Calculated properties

According to HSEsol, stannite CZGSe has an atomic volume of 21.3 Å³ per atom. When it is measured, the volume is 21.73 Å³/atom (diffraction). At the hybrid DFT (HSE06) level, PbPdF6 (space group R-3m) shows an atomic volume of 13.7 Å³ per atom. According to DFT (r2SCAN), H2 Lu2 Se1 Te1 (space group P3m1) has a net magnetic moment μ of 0.00 Bohr magnetons per atom. At the hybrid DFT (HSE06) level, alpha-YSF (space group P4/nmm) shows a calculated minimum vertical gap between the valence and conduction bands of 2.24 eV, a ρ of 4.80 g cm⁻³ and an energy relative to competing phases of 3 meV per atom. Experimentally, it has a density of 4.79 g/cm³ (tetragonal PbFCl type, X-ray density).